CrReO4 (C2/m): theory against experiment

Volume: expt.: 10.23 Å³/atom (diffraction) | calculated: r2SCAN+rVV10 10.15 Å³/atom; DFT-PBE 10.38 Å³/atom; r2SCAN+U 10.28 Å³/atom; PBE+U 10.75 Å³/atom